Calculated properties

We ran PBEsol on Rb<sub>2</sub>AuBr (space group #160) and found that its calculated smallest valence-to-conduction band gap at the same k-point is 3.021 eV.
When ScYN<sub>2</sub> (space group #59) is calculated with BLYP, the calculated smallest valence-to-conduction band gap at the same k-point is 0.170 eV.
We ran GW (G0W0@HSE06) on BaSiP<sub>2</sub>O<sub>8</sub> (space group #12) (at 6 GPa) and found that its calculated smallest valence-to-conduction band gap at the same k-point is 8.998 eV.
When Ca<sub>4</sub>SrO<sub>5</sub> (space group #87) is calculated with evGW0@r2SCAN, the calculated smallest valence-to-conduction band gap at the same k-point is 6.140 eV.
We ran PBEsol on Sn<sub>3</sub>PO<sub>4</sub>F<sub>3</sub> (space group #146) and found that its calculated smallest valence-to-conduction band gap at the same k-point is 3.793 eV. When Sn3PO4F3 (R3) is measured, the optical gap is 4.31 eV (at room temperature, by diffuse reflectance, on a powder).
We ran HSE06 on GeBi2Se4 (space group R-3m) (at 1.5 GPa) and found that its calculated smallest valence-to-conduction band gap at the same k-point is 0.679 eV.
When K<sub>2</sub>NaTlI<sub>4</sub> (space group #10) is calculated with HSE06, the calculated smallest valence-to-conduction band gap at the same k-point is 4.237 eV.
We ran HLE17 on Ge2N2O (space group Cmc21) (+1.6% biaxial strain in the (001) plane, other dimensions held) and found that its calculated smallest valence-to-conduction band gap at the same k-point is 2.964 eV.
When Pb<sub>2</sub>Sn<sub>2</sub>Se<sub>2</sub>STe (space group #8) is calculated with HSE06, the calculated smallest valence-to-conduction band gap at the same k-point is 0.540 eV.
When BeNa<sub>2</sub>I<sub>3</sub>Br (space group #8) is calculated with HSE06, the calculated smallest valence-to-conduction band gap at the same k-point is 4.924 eV.
We ran SCAN0 on In<sub>3</sub>AlAsSb<sub>3</sub> (space group #6) and found that its calculated smallest valence-to-conduction band gap at the same k-point is 0.886 eV.
When CsGe$_{2}$KPd (space group #187) is calculated with r2SCAN, the calculated smallest valence-to-conduction band gap at the same k-point is 0.552 eV.
When CsSrF3 (space group R3c) (on the lattice of CsBaF3) is calculated with GW (G0W0@PBEsol), the calculated smallest valence-to-conduction band gap at the same k-point is 8.928 eV.
When K2MgC2O6 (space group R-3m) is calculated with HSE06, the calculated smallest valence-to-conduction band gap at the same k-point is 6.183 eV.
We ran r2SCAN on NaTe (space group Pbam) and found that its calculated smallest valence-to-conduction band gap at the same k-point is 0.439 eV.
When Cu<sub>2</sub>CdSiSTe<sub>2</sub>Se (space group #8) (+3.6% shear strain between [100] and [010]) is calculated with HSE06, the calculated smallest valence-to-conduction band gap at the same k-point is 1.258 eV, the total energy per atom referenced to zero strain is 1.595 meV/atom and the shear stress τ is 0.579 GPa.
We ran HSE06 on CrVO4-type TlPO<sub>4</sub> and found that its calculated smallest valence-to-conduction band gap at the same k-point is 2.940 eV.
When InS (space group #58) (+1% biaxial strain in the (100) plane) is calculated with LDA, the calculated smallest valence-to-conduction band gap at the same k-point is 1.504 eV. Measurements on unstrained InS (orthorhombic, Pnnm) find a smallest direct gap of 2.58 eV (single crystal, 10 K, optical absorption).
When CsKRb<sub>2</sub>Mg<sub>4</sub>Sb<sub>4</sub> (space group #107) is calculated with RS-DDH, the calculated smallest valence-to-conduction band gap at the same k-point is 1.898 eV.
When cubic Na<sub>3</sub>Sb (-0.5% uniaxial strain along [001]) is calculated with revM06, the calculated smallest valence-to-conduction band gap at the same k-point is 2.676 eV, the total energy per atom referenced to zero strain is 0.096 meV/atom and the uniaxial tensile stress (negative in compression) is -0.064 GPa. Experiment gives Na3Sb (hexagonal, P63/mmc) a band gap of 1.1 eV (n-type photocathode).
When CsKOsO<sub>4</sub> (space group #82) is calculated with HSE06, the calculated smallest valence-to-conduction band gap at the same k-point is 2.918 eV.
We ran HSE06 on Ga<sub>4</sub>P<sub>2</sub>AsSb (space group #156) and found that its calculated smallest valence-to-conduction band gap at the same k-point is 0.320 eV.
When spinel ZnGa<sub>2</sub>O<sub>4</sub> (space group #227) (-0.5% uniaxial strain along [111]) is calculated with HSE06, the calculated smallest valence-to-conduction band gap at the same k-point is 4.599 eV.
When As<sub>2</sub>Se<sub>3</sub> (space group #164) is calculated with B1WC, the calculated smallest valence-to-conduction band gap at the same k-point is 1.168 eV. Experiment gives As2Se3 (phase not stated) a smallest direct gap of 2.0 eV (single crystal, 300 K, optical absorption).
When Li<sub>3</sub>AsSe<sub>3</sub>S (space group #8) (on the lattice of Li3SbSe3S) is calculated with HSE06, the calculated smallest valence-to-conduction band gap at the same k-point is 2.469 eV.
When rhombohedral Ca<sub>3</sub>SiO<sub>5</sub> (space group #160) (-0.5% uniaxial strain along [0001]) is calculated with HSE06, the calculated smallest valence-to-conduction band gap at the same k-point is 4.804 eV.
When Rb<sub>2</sub>Ag<sub>2</sub>TiSe<sub>4</sub> (space group #21) (on the lattice of K2Ag2TiSe4) is calculated with LDA, the calculated smallest valence-to-conduction band gap at the same k-point is 1.420 eV.
We ran HISS on TiSn<sub>2</sub>Se<sub>6</sub> (space group #12) and found that its calculated smallest valence-to-conduction band gap at the same k-point is 1.242 eV.
We ran HSE06 on HfSeH<sub>2</sub> (space group #160) (-2.25% biaxial strain in the (0001) plane) and found that its calculated smallest valence-to-conduction band gap at the same k-point is 1.265 eV, its total energy per atom referenced to zero strain is 11.98 meV/atom and its average in-plane stress (tensile positive) is -7.470 GPa.
When SrCdBiF (space group #129) (+2% uniaxial strain along [110]) is calculated with HSE06, the calculated smallest valence-to-conduction band gap at the same k-point is 0.879 eV, the total energy per atom referenced to zero strain is 1.259 meV/atom and the uniaxial tensile stress (negative in compression) is 0.802 GPa.
When zinc-blende AlAs (space group F-43m) is calculated with r2SCAN, the calculated smallest valence-to-conduction band gap at the same k-point is 2.636 eV. In the lab, it shows a smallest direct gap of 3.02 eV.
We ran LAK on Sc<sub>2</sub>InY<sub>2</sub>N<sub>5</sub> (space group #107) and found that its calculated smallest valence-to-conduction band gap at the same k-point is 0.946 eV.